Computed values

## tetragonal Pt2Ag [I4/mmm]
rSCAN results
density of states N(E) averaged over approximately EF ± 0.4 eV: 0.997 states/eV per atom

## hexagonal Fe2Cu3Ge [P63/mmc]
MS2 results
density of states N(E) averaged over approximately EF ± 0.4 eV: 0.538 states/eV per atom
degree of spin polarisation around EF: -39.53 %
maximum spin magnetic moment on a single atom: 2.818 μ_B

## tetragonal La2Y4Li5Ag [I4/mmm]
vdW-DF2 results
density of states N(E) averaged over approximately EF ± 0.4 eV: 1.229 states/eV per atom

## CoSnNi6 [P4/mmm]
SOGGA results
density of states N(E) averaged over approximately EF ± 0.4 eV: 1.162 states/eV per atom
degree of spin polarisation around EF: -51.73 %
maximum spin magnetic moment on a single atom: 1.793 μ_B

## tetragonal RuGe2 [I4/mcm]
r2SCAN+SOC results
density of states N(E) averaged over approximately EF ± 0.4 eV: 0.497 states/eV per atom

## Co6PtGe4 [P3m1], -1.5% biaxial strain in the (0001) plane
DFT (r2SCAN) results
density of states N(E) averaged over approximately EF ± 0.4 eV: 0.628 states/eV per atom
degree of spin polarisation around EF: -39.17 %
maximum spin magnetic moment on a single atom: 1.876 μ_B

## cubic CaIn5O8 [F-43m]
DFT-PBEsol results
density of states N(E) averaged over approximately EF ± 0.4 eV: 0.086 states/eV per atom

## monoclinic Sn2Cr3Te8 [C2/m]
DFT (r2SCAN) results
density of states N(E) averaged over approximately EF ± 0.4 eV: 0.386 states/eV per atom
degree of spin polarisation around EF: 12.57 %
maximum spin magnetic moment on a single atom: 3.245 μ_B

## trigonal Hf2ZrTaS8 [P3m1], at 8 GPa
optPBE-vdW results
density of states N(E) averaged over approximately EF ± 0.4 eV: 0.237 states/eV per atom

## tetragonal NpGa3 [P4/mmm], +0.75% axial strain in the [110] direction
HSEsol results
remark: not the ground state
density of states N(E) averaged over approximately EF ± 0.4 eV: 0.340 states/eV per atom
maximum spin magnetic moment on a single atom: 3.509 μ_B
observed: unstrained NpGa3 (Pm-3m): ordered moment = 1.5 μB (for Np, Mössbauer spectroscopy)

## Y6Ir3CoNi2Zn3 [Imm2]
TASK results
density of states N(E) averaged over approximately EF ± 0.4 eV: 0.557 states/eV per atom

## Pd12In3Sn [P4/mmm]
vdW-DF2 results
density of states N(E) averaged over approximately EF ± 0.4 eV: 0.710 states/eV per atom

## SbB2N3 [P63/m]
rVV10 results
density of states N(E) averaged over approximately EF ± 0.4 eV: 0.466 states/eV per atom

## monoclinic La8Sb3As2S3 [C2/m], +1% axial strain in the [001] direction
DFT (r2SCAN) results
density of states N(E) averaged over approximately EF ± 0.4 eV: 0.376 states/eV per atom
elastic strain energy: 0.773 meV atom⁻¹
axial stress under uniaxial loading (tensile positive): 0.816 GPa

## hexagonal Au9InSn2 [P-6m2], (0001) plane strained biaxially by -1.5%
DFT (LDA) results
density of states N(E) averaged over approximately EF ± 0.4 eV: 0.330 states/eV per atom

## orthorhombic VPtGa [Cmcm], -1.5% axial strain in the [010] direction
DFT (r2SCAN) results
density of states N(E) averaged over approximately EF ± 0.4 eV: 0.609 states/eV per atom
maximum spin magnetic moment on a single atom: 1.768 μ_B

## orthorhombic dinickel boride (Ni2B) [Immm], at 4 GPa
r2SCAN-L results
density of states N(E) averaged over approximately EF ± 0.4 eV: 0.418 states/eV per atom

## orthorhombic Fe2Rh5Si [Pbam]
hybrid DFT (HSE06) results
density of states N(E) averaged over approximately EF ± 0.4 eV: 0.310 states/eV per atom
degree of spin polarisation around EF: -2.41 %
maximum spin magnetic moment on a single atom: 3.696 μ_B

## monoclinic Ti3NbMn4 [C2/m]
hybrid DFT (HSE06) results
density of states N(E) averaged over approximately EF ± 0.4 eV: 0.900 states/eV per atom

## orthorhombic Ru3Pd3Al5In [Cmm2]
DFT-PBEsol results
density of states N(E) averaged over approximately EF ± 0.4 eV: 0.258 states/eV per atom

## trigonal NbMo3Se6Te2 [P3m1]
DFT (r2SCAN) results
density of states N(E) averaged over approximately EF ± 0.4 eV: 0.263 states/eV per atom

## orthorhombic HfTiV2Ge2 [Cmmm]
optPBE-vdW results
density of states N(E) averaged over approximately EF ± 0.4 eV: 0.655 states/eV per atom

## hexagonal AlB2As3 [P63mc], fixed AlB2P3 cell
DFT (LDA) results
density of states N(E) averaged over approximately EF ± 0.4 eV: 0.138 states/eV per atom

## trigonal Ga2AlNAs2 [P3m1]
HSEsol results
density of states N(E) averaged over approximately EF ± 0.4 eV: 0.057 states/eV per atom